Ag8SnSe6 (Pmn21): theory against experiment

Mean speed of sound
- calculated, r2SCAN: 1.5 km/s
- lab: 1.533 km/s (polycrystal, 295 K, ultrasonic pulse-echo)

Band gap
- calculated, r2SCAN: 0.37 eV
- calculated, HSE06: 0.83 eV
- calculated, PBEsol: 0.00 eV
- calculated, PBE: 0.00 eV
- calculated, BEEF-vdW: 0.00 eV
- calculated, rVV10: 0.00 eV
- calculated, OFR2: 0.13 eV
- lab: 0.8 eV (powder, optical absorption)

Volume
- calculated, r2SCAN: 23.23 Å³/atom
- calculated, PET-MAD-S 1.6 (machine-learned potential): 23.31 Å³/atom
- calculated, OFR2: 22.46 Å³/atom
- calculated, rVV10: 24.08 Å³/atom
- calculated, PBE: 24.05 Å³/atom
- calculated, PBEsol: 22.14 Å³/atom
- calculated, PET-OMAD-S (machine-learned potential): 22.04 Å³/atom
- calculated, BEEF-vdW: 24.94 Å³/atom
- lab: 22.80 Å³/atom (diffraction)